Calculations on Cl6 Pt1 Tc1 in C2/m, #12 with r²SCAN+rVV10 yield a mean atomic volume of 24.0 Å3/atom.

With r²SCAN+U, we obtain for NaMnCl3 in R-3 a mean atomic volume of 23.4 Å3/atom. As measured, NaMnCl3 (R-3) has a volume of 23.36 Å³/atom (diffraction).

With r²SCAN+rVV10, we obtain for NaAgFe2Se4 in Cm a mean atomic volume of 25.3 Å3/atom.

With r²SCAN, we obtain for inverse perovskite Ti3AlN a mean atomic volume of 13.9 Å3/atom.